| Formula | Space group | Theory | Volume [A^3/atom] | experimental value |
|---|---|---|---|---|
| Cs23Ba3GdNi4F48 | P1 | r2SCAN+U | 22.7 | - |
| LiMgTi₄V₂N₈ | C222 | PBEsol | 8.9 | - |
| LaHfSbO₅ | P2/m | r2SCAN+rVV10 | 15.1 | - |
| MnGeS3 | I-42d | r2SCAN+rVV10 | 22.3 | - |
| Hf₃Nb₅S₄ (hafnium niobium sulfide) | C2/m | r²SCAN | 18.3 | - |
| BiO₂ (bismuth oxide) | C2/c | r²SCAN | 14.3 | volume 13.98 Å³/atom (diffraction) |
| ZrMo₂Be₂C₄ (zirconium molybdenum beryllium carbide) | R-3m | r²SCAN | 9.6 | - |
| CoGaB (cobalt gallium boride) | C2/m | r²SCAN | 11.0 | - |
| Ga2AlB3 | P63/mmc | r²SCAN | 11.5 | - |
| TaNbSi2N6 | Pmc21 | r²SCAN | 11.7 | - |
| Ni₂HfO₄ (nickel hafnium oxide) | Cmmm | r2SCAN+U | 11.3 | - |
| Sr₄TaP (strontium tantalum phosphide) | P-3m1 | r²SCAN | 44.1 | - |
| Cu₂P (copper phosphide) | Fm-3m | r2SCAN+rVV10 | 13.3 | - |
| Bi₂MnSnS₆ (bismuth manganese tin sulfide) | Pnnm | r2SCAN+rVV10 | 22.2 | - |
| CaLaMnNbO₆ | P2₁ | r2SCAN+U | 12.8 | - |
| Cr₃TeSe₂ | Cmcm | r2SCAN+rVV10 | 20.5 | - |
| BaNi₂TiO₆ (barium nickel titanium oxide) | C2/m | r2SCAN+U | 12.3 | - |
| MgMnTc₂O₆ (magnesium manganese technetium oxide) | R3 | r2SCAN+U | 11.0 | - |
| LaMn3AlN4 | P2/m | r²SCAN | 12.0 | - |
| Rb₂PdCr₂Te₄ (rubidium palladium chromium telluride) | Fmmm | r2SCAN+rVV10 | 31.6 | - |
| TaSe (tantalum selenide) | P1 | r2SCAN+rVV10 | 20.5 | - |
| Ba2SrFeN3 | P21/m | r²SCAN | 20.2 | - |
| Ru₂VO₇ (ruthenium vanadium oxide) | P2/c | r2SCAN+rVV10 | 10.3 | - |
| Sc₂Ge₅ (scandium germanide) | Imma | r²SCAN | 20.7 | - |